Calculated properties

B1 AlN
functional: r²SCAN
volume: 8 A^3/atom
experimental value: AlN (P63mc): volume = 10.43 Å³/atom (diffraction)